We ran HSE06+BSE on HgGaN$_{3}$O$_{6}$ (space group R3) and found that its binding energy E$_{b}$ of the lowest-energy direct exciton is 1.439 eV. We ran HSE06+BSE on RbSeO4F (space group P-1) (on the lattice of RbSO4F) and found that its binding energy E$_{b}$ of the lowest-energy direct exciton is 4.494 eV and its E$_{opt}$ (first bright exciton) is 3.987 eV. When CsHgInF6 (space group P312) is calculated with HSE06+BSE, the binding energy E$_{b}$ of the lowest-energy direct exciton is 2.076 eV, the E$_{opt}$ (first bright exciton) is 3.708 eV and the n(589 nm) with excitonic effects is 1.580. We ran HSE06+BSE on RaP2O6 (space group P-31m) and found that its binding energy E$_{b}$ of the lowest-energy direct exciton is 0.690 eV and its n(589 nm) with excitonic effects is 1.789. We ran HSE06+BSE on Mg$_{4}$SnSiO$_{8}$ (space group P3m1) and found that its binding energy E$_{b}$ of the lowest-energy direct exciton is 0.769 eV and its n(589 nm) with excitonic effects is 1.855. When C$_{10}$H$_{16}$N$_{2}$O$_{2}$ (space group P-1) (pressurized to 0.5 GPa) is calculated with G0W0+BSE, the binding energy E$_{b}$ of the lowest-energy direct exciton is 1.348 eV, the E$_{opt}$ (first bright exciton) is 3.903 eV and the n(589 nm) with excitonic effects is 1.761. When SiH$_{4}$ (space group C2/c) is calculated with G0W0+BSE, the binding energy E$_{b}$ of the lowest-energy direct exciton is 1.594 eV, the E$_{opt}$ (first bright exciton) is 8.256 eV and the n(589 nm) with excitonic effects is 1.623. In the lab, MgMoO4 (C2/m) shows a refractive index of 1.82 (powder, at 589 nm, least principal value, grain immersion in white light). When MgMoO4 (space group C2/c) is calculated with HSE06+BSE, the binding energy E$_{b}$ of the lowest-energy direct exciton is 1.264 eV, the E$_{opt}$ (first bright exciton) is 3.288 eV and the n(589 nm) with excitonic effects is 2.179. We ran HSE06+BSE on PbCdF$_{4}$ (space group P4/mmm) (pressurized to 5 GPa) and found that its binding energy E$_{b}$ of the lowest-energy direct exciton is 0.575 eV, its E$_{opt}$ (first bright exciton) is 4.642 eV and its n(589 nm) with excitonic effects is 1.890. When C$_{6}$H$_{12}$N$_{2}$O$_{8}$ (space group P-1) (pressurized to 4 GPa) is calculated with HSE06+BSE, the binding energy E$_{b}$ of the lowest-energy direct exciton is 3.168 eV. In experiments on unstrained ZrSiO4 (zircon, I41/amd), the refractive index is 1.923 (at 589 nm, approximate). We ran HSE06+BSE on ZrSiO$_{4}$ (space group I4$_{1}$/amd) (+1% equibiaxial strain in (110)) and found that its binding energy E$_{b}$ of the lowest-energy direct exciton is 0.898 eV, its E$_{opt}$ (first bright exciton) is 5.840 eV and its n(589 nm) with excitonic effects is 2.039. We ran HSE06+BSE on TaVP$_{2}$O$_{10}$ (space group P4mm) (pressurized to 2 GPa) and found that its binding energy E$_{b}$ of the lowest-energy direct exciton is 1.037 eV and its E$_{opt}$ (first bright exciton) is 2.609 eV. We ran HSE06+BSE on CS$_{2}$ (space group Pbcn) and found that its binding energy E$_{b}$ of the lowest-energy direct exciton is 2.846 eV and its E$_{opt}$ (first bright exciton) is 3.263 eV. We ran HSE06+BSE on Tl2SnF2Cl4 (space group C2/m) (-2% biaxial strain in the (001) plane) and found that its binding energy E$_{b}$ of the lowest-energy direct exciton is 0.887 eV and its n(589 nm) with excitonic effects is 2.153. When CaLa$_{2}$PbO$_{6}$ (space group R-3) is calculated with HSE06+BSE (remark: doubtful), the binding energy E$_{b}$ of the lowest-energy direct exciton is 0.852 eV, the E$_{opt}$ (first bright exciton) is 4.114 eV, the photon energy at which the absorption coefficient reaches 10 μm⁻¹ is 3.967 eV, the reflectivity at 589 nm is 12.76 % and the n at 589 nm is 2.111. When Ge$_{2}$H$_{12}$B$_{2}$N$_{2}$ (space group P2$_{1}$/c) is calculated with HSE06+BSE, the binding energy E$_{b}$ of the lowest-energy direct exciton is 0.932 eV and the n(589 nm) with excitonic effects is 1.944. We ran HSE06+BSE on C$_{8}$H$_{14}$O$_{4}$ (space group P1) (-0.5% equibiaxial strain in (010)) and found that its binding energy E$_{b}$ of the lowest-energy direct exciton is 4.062 eV, its E$_{opt}$ (first bright exciton) is 5.935 eV and its n(589 nm) with excitonic effects is 1.651. When MgGeF6 (space group P-31c) is calculated with HSE06+BSE, the binding energy E$_{b}$ of the lowest-energy direct exciton is 2.586 eV, the E$_{opt}$ (first bright exciton) is 6.433 eV, the photon energy at which the absorption coefficient reaches 10 μm⁻¹ is 6.303 eV, the reflectivity at 589 nm is 3.869 % and the n at 589 nm is 1.490. We ran G0W0+BSE on Li$_{2}$TiF$_{6}$ (space group P4$_{2}$/mnm) (pressurized to 6 GPa) and found that its binding energy E$_{b}$ of the lowest-energy direct exciton is 2.985 eV, its E$_{opt}$ (first bright exciton) is 7.269 eV and its n(589 nm) with excitonic effects is 1.543. We ran HSE06+BSE on Sc3SbIn2F14 (space group Imm2) (at 20 GPa) and found that its binding energy E$_{b}$ of the lowest-energy direct exciton is 0.883 eV, its E$_{opt}$ (first bright exciton) is 3.654 eV and its n(589 nm) with excitonic effects is 2.004. When C11H17NO3 (space group P1) (+1.5% uniaxial strain along [001]) is calculated with HSE06+BSE, the binding energy E$_{b}$ of the lowest-energy direct exciton is 2.100 eV, the E$_{opt}$ (first bright exciton) is 4.028 eV and the n(589 nm) with excitonic effects is 1.709. Measurements on Ca2Nb2O7 (phase not stated) find a refractive index of 1.97 (single crystal, least principal value). When Ca$_{2}$Nb$_{2}$O$_{7}$ (space group C2/m) is calculated with HSE06+BSE, the binding energy E$_{b}$ of the lowest-energy direct exciton is 1.592 eV, the E$_{opt}$ (first bright exciton) is 4.338 eV and the n(589 nm) with excitonic effects is 1.974. When double perovskite Sr$_{2}$AlNbO$_{6}$ (+1.5% equibiaxial strain in (001)) is calculated with HSE06+BSE, the binding energy E$_{b}$ of the lowest-energy direct exciton is 0.681 eV and the n(589 nm) with excitonic effects is 2.186. We ran G0W0+BSE on SrLa$_{2}$SnO$_{6}$ (space group R3) (remark: doubtful) and found that its binding energy E$_{b}$ of the lowest-energy direct exciton is 0.552 eV, its E$_{opt}$ (first bright exciton) is 5.156 eV and its n(589 nm) with excitonic effects is 2.033.